Calculated properties

DFT-HSE06 predicts that perovskite SrHfS₃ has a calculated Eg^dir of 2.31 eV. DFT-HSE06 predicts that NaSi₂H (P3m1, no. 156) has a calculated Eg^dir of 2.55 eV. DFT-HSE06 predicts that KAsF₆ (R3̄, no. 148) has a calculated Eg^dir of 8.15 eV. DFT-r2SCAN gives K₂CdSiO₄ (P2₁, no. 4) a calculated energy band gap of 3.3 eV. DFT-PBE gives the AcRh(0 1 0) surface (Cmcm, no. 63) a vacuum work function of 2.6 eV. DFT-HSE06 gives Sr₃Sn₄Se₇ (C2, no. 5) a calculated Eg^dir of 1.16 eV. r2SCAN+rVV10 predicts that K2Sn2S5 (C2/c) has a net magnetic moment μ of 0.0 Bohr magnetons per atom. DFT-r2SCAN predicts that perovskite-type CeRh₃B (remark: the magnetic order is undecided) has a maximum on-site magnetic moment of 0.30 μB, a μ_0M_s of 0.03 T, a magnitude of the spin polarization at the Fermi level of 87 % and a lowest energy among non-FM spin configurations, referenced to FM of 3 meV per magnetic atom. DFT-PBE gives RuAl containing 1.3% gold in place of ruthenium an anti-phase boundary (APB) energy on the primary slip plane of 753 mJ/m², a γ_APB (cross-slip plane) of 1013 mJ/m², a solute-induced change in lattice parameter of 0.107 % and a site-exchange energy of 3.15 eV. DFT-r2SCAN predicts that CsLiSO4 (Pnma) has a cell volume per atom of 16 Å³/atom. Measurements on CsLiSO4 (Pnma) find a volume of 16.19 Å³/atom (diffraction). DFT-r2SCAN predicts that RhGe (Pnma, no. 62) has a theoretical density of 9.65 g cm⁻³, a formation energy ΔEcp relative to the most competing phases of -58 meV/atom, an E_coh of 5.22 eV atom⁻¹ and a D(EF) of 0.46 per eV per atom. Experiment gives it a density of 9.7 g/cm³ (orthorhombic). DFT-r2SCAN predicts that HfO2: monoclinic HfO2 with 1 F, 3 O and 1 Si added, and 1 Hf removed, in charge state −1, structure 467b0a has an energy referenced to the starting point of -0.10 eV.